Calculated properties

When Sr2AlO3H in I4mm (+1.5% biaxial strain in the (110) plane) is calculated with DFT-r2SCAN, the static relative permittivity is 11.8. We ran HSE06+D3(BJ) on Al4Se3S3 in Cm and found that its calculated minimum direct band gap is 2.335 eV. When In₂ScZn in #123 is calculated with PET-OMat-S (machine-learned potential), the average volume per atom is 20.8 Å^3/atom. We ran PET-OMat-S (machine-learned potential) on Al₂As₂InN in #156 (remark: without LO-TO splitting) and found that its highest phonon wavenumber at q = 0 (without LO–TO splitting) is 665 1/cm. We ran DFT-r2SCAN on GaMoO₄ in #65 and found that its average volume per atom is 10.4 Å^3/atom. We ran DFT-r2SCAN on wurtzite aluminum arsenide (-1.2% axial strain in the [0001] direction) and found that its lattice constant a is 4.014 Å, its c-axis lattice parameter is 6.507 Å, its density is 3.728 g/cm^3, its average nearest-neighbour interatomic distance is 2.450 Å, its minimum first-shell distance around As is 2.450 Å and its maximum first-shell As–neighbour separation r_max is 2.453 Å. Experimentally, unstrained AlAs (F-43m) has a density of 3.73 g/cm³ (300 K). We ran DFT (LDA) on Ni₄Si₄TiZr in #65 and found that its electronic DOS in a window of about ±0.4 eV centered on the Fermi energy is 0.644 states/eV per atom, its maximum zone-centre vibrational frequency of the computational cell is 538.5 1/cm and its excess enthalpy over a mechanical mixture of I4/mmm ZrNi₂Si₂ and I4/mmm TiNi₂Si₂ is 9.803 meV/atom. When AsCdPt₅ in #123 (same cell size and shape as CdPt₅P) is calculated with DFT-HSE06, the frequency of the lowest Γ-point optical mode (negative values denote imaginary frequencies) is 75.51 1/cm. When BCo₂ScSi in #107 is calculated with r2SCAN+rVV10, the average volume per atom is 11.5 Å^3/atom. When Ga4Al2PSb5 in P3m1 is calculated with DFT-HSE06, the enthalpy of formation is -0.26 eV per atom. We ran MACE-MPA-0 (machine-learned potential) on AsFe₅Si in #123 (remark: doubtful: it relaxed to a cell whose proportions differ from the given one's by over 8%) and found that its average volume per atom is 12.2 Å^3/atom. We ran DFT (LDA) on titanium(IV) chloride (TiCl₄) in #121 (remark: without LO-TO splitting) and found that its highest phonon wavenumber at q = 0 (without LO–TO splitting) is 489 1/cm. When HfPdTiW in #99 (same cell size and shape as HfTiNbPd) is calculated with HISS+SOC, the electronic DOS in a window of about ±0.2 eV centered on the Fermi energy is 0.550 states/eV per atom and the mean magnitude of the group velocity on the Fermi surface is 4.639 10⁵ m/s. When wolframite-type ScTaO4 in P2/c (+1% uniaxial strain along [100]) is calculated with DFT-PBEsol, the average volume per atom is 11.6 Å^3/atom. We ran DFT-HSE06 on AlAs₃Ga₄Sb₂ in #160 and found that its calculated band gap E_g is 0.21 eV. We ran WC on GaNb₂ in #189 and found that its electronic DOS in a window of about ±0.2 eV centered on the Fermi energy is 0.666 states/eV per atom. We ran DFT-r2SCAN on HLaO in #216 and found that its static relative permittivity is 17.4. We ran HSEsol on CSi₆Sn in #25 and found that its empirically estimated Vickers hardness is 9.841 GPa, its longitudinal sound velocity v_l (polycrystalline) is 7.399 km s⁻¹, its transverse wave speed c_T in a polycrystalline solid is 4.361 km s⁻¹ and its Debye temperature from elastic wave velocities is 547.7 K. We ran v2-sregTM on Ag₂BePbTe₄ in #121 and found that its electronic DOS in a window of about ±0.2 eV centered on the Fermi energy is 0.477 states/eV per atom. We ran DFT-PBEsol on TiIrGeSi in Cmmm and found that its enthalpy of formation is -0.44 eV per atom. When As₂In₅P₃ in #44 is calculated with DFT (LDA), the enthalpy of formation is -0.22 eV per atom. We ran rev-vdW-DF2 on AgVZr in #129 and found that its average volume per atom is 17.6 Å^3/atom. We ran r2SCAN+SOC on trimolybdenum phosphide (Mo₃P) in #223 and found that its average volume per atom is 14.3 Å^3/atom. In experiments on Mo3P (I-42m), the volume is 14.46 Å³/atom (173 K, diffraction). We ran mTASK on BaCoCu₂O₄ in #123 and found that its magnetization M is 0.31 μB/atom. When ZrTi2AgN in P4/mmm (+2% uniaxial strain along [110]) is calculated with DFT-r2SCAN, the lattice constant a is 4.181 Å, the c-axis lattice parameter is 4.436 Å, the density is 6.616 g/cm^3, the average nearest-neighbour interatomic distance is 2.281 Å, the minimum first-shell distance around Ag is 2.917 Å and the maximum first-shell Ag–neighbour separation r_max is 3.048 Å. We ran r2SCAN+D3(BJ) on S₈TaV₂W in #25 (ε_biax = +1.6% in the (010) plane) and found that its magnetization M is 0.21 μB/atom. We ran optB88-vdW on niobium monosulfide (NbS) in #221 and found that its electronic DOS in a window of about ±0.2 eV centered on the Fermi energy is 0.544 states/eV per atom. We ran PET-OMat-S (machine-learned potential) on FeIn₂Si in #194 (remark: doubtful: it relaxed to a cell whose proportions differ from the given one's by over 8%) and found that its enthalpy of formation is 0.16 eV per atom. When Ge₂SiSn in #12 is calculated with vdW-DF3-opt1, the enthalpy of formation is 0.06 eV per atom. We ran r2SCAN+D3(BJ) on S₄SnZn₂ in #121 and found that its reciprocal of the direction-averaged inverse hole effective mass is 0.613 m_0. We ran LDA+SOC on Ba2OTe in P4/nmm (+3% shear strain between [001] and [100]) and found that its calculated band gap E_g is 1.43 eV. Experimentally, unstrained Ba2OTe (P4/nmm) has an optical gap of 3.0 eV (approximate value). We ran SevenNet-0 (machine-learned potential) on GeIn₂STe₂ in #156 and found that its bulk modulus K is 29 GPa.